DFT results

Compound, Symmetry, Case, Method, Result, observed
Ag2 Ca1 S2, #164, under 10 GPa, evGW@r2SCAN, theoretical minimum direct energy gap 2.274 eV; median photon energy of the optical transitions 6.877 eV, -
scheelite-type CaMoO4, I41/a, -, DFT (LDA), theoretical minimum direct energy gap 3.331 eV, "band gap = 4.5 eV (tetragonal scheelite, single crystal, optical absorption)"
Al2 In1 N4 Y1, #156, +1.5% isotropic strain within the (0001) plane, M06-2X, theoretical minimum direct energy gap 5.148 eV, -
Ba1 Li1 Te3 Y1, #11, -, B1WC, theoretical minimum direct energy gap 1.676 eV, -